First-principles data

* orthorhombic CrO₄RbTl [Pnma]: r2SCAN+rVV10 atomic volume 17.4 Å^3/atom
* monoclinic F₆HLiSi [C2/c]: r2SCAN+rVV10 atomic volume 11.6 Å^3/atom
* hexagonal KO₁₂SeTeV₃ [P6₃]: r2SCAN atomic volume 14.2 Å^3/atom
* cubic CoH₆InK₂ [Fm3̄m]: r2SCAN atomic volume 12.6 Å^3/atom
* Cs2NaAsF6 [Fm-3m]: r2SCAN atomic volume 17.4 Å^3/atom
* tetragonal Nb₅Se₄ [I4/m]: r2SCAN atomic volume 18.9 Å^3/atom
* HfSb2 [P4/nmm]: r2SCAN atomic volume 24.2 Å^3/atom; vs measured: HfSb2 (Pnnm): volume = 24.00 Å³/atom (diffraction)
* orthorhombic B₂ClK₃O₁₀Si₃ [P2₁2₁2]: r2SCAN atomic volume 13.6 Å^3/atom
* rhombohedral C₄Mo₂ScTi [R3̄m]: r2SCAN atomic volume 10.6 Å^3/atom
* NaLi2Cl3 [Cmc21]: r2SCAN atomic volume 22.8 Å^3/atom
* MgPdH [P213]: r2SCAN atomic volume 11.8 Å^3/atom
* trigonal Cu₂HZn₁₀ [P3̄m1]: PBEsol atomic volume 12.7 Å^3/atom